C8H9NO6 (Pc): calculated and measured properties

### Volume
| source | value | notes |
|---|---|---|
| r²SCAN+rVV10 | 8.86 Å³/atom | calculated |
| experiment | 10.14 Å³/atom | 298 K, diffraction |
| experiment | 9.46 Å³/atom | 298 K, diffraction |